First-principles data

1. CuAgV3 (I4mm): r2SCAN mean density of states in a window of roughly ±0.2 eV centred on EF 0.787 states/eV per atom, ħω_p (directional average) 3.748 eV, in-plane Drude plasma frequency 3.969 eV, unscreened plasma frequency along c 3.261 eV, direction-averaged ρλ 10.82 10⁻¹⁶ Ω m², basal-plane ρλ 9.562 10⁻¹⁶ Ω m²
2. Ag3Ni2Rh (P4/mmm): r2SCAN mean density of states in a window of roughly ±0.2 eV centred on EF 1.071 states/eV per atom, DOS spin polarization near EF -67.51 %, maximum local spin moment 0.870 Bohr magnetons
3. La2LuNi2 (Cmmm): r²SCAN+rVV10 mean density of states in a window of roughly ±0.2 eV centred on EF 0.733 states/eV per atom
4. full-Heusler AlFeCo2, -3% biaxial strain in the (001) plane, other dimensions held: LDA (VWN) mean density of states in a window of roughly ±0.2 eV centred on EF 0.451 states/eV per atom, average band velocity magnitude at EF 4.095 10⁵ m/s, DOS spin polarization near EF -2.60 %, maximum local spin moment 2.583 Bohr magnetons; vs measured: CoFe0.5Al0.5 (Pm-3m): ordered moment = 2.68 μB (film, 10 nm, for Fe, 300 K, XMCD sum rules)
5. CuTiZr4 (P4/mmm): rMS-RPBEl mean density of states in a window of roughly ±0.2 eV centred on EF 1.235 states/eV per atom
6. PtIrW2 (Pmmm): LDA mean density of states in a window of roughly ±0.2 eV centred on EF 0.556 states/eV per atom, average band velocity magnitude at EF 4.909 10⁵ m/s
7. Ti3W2Ta4 (P-3m1): rev-vdW-DF2 mean density of states in a window of roughly ±0.2 eV centred on EF 1.460 states/eV per atom
8. MoNbS3Se (P3m1), +0.75% uniaxial strain along [11-20]: HSE06+D3(BJ) mean density of states in a window of roughly ±0.2 eV centred on EF 0.362 states/eV per atom, elastic strain energy 0.638 meV atom⁻¹, σ_uniaxial (tensile > 0) 1.483 GPa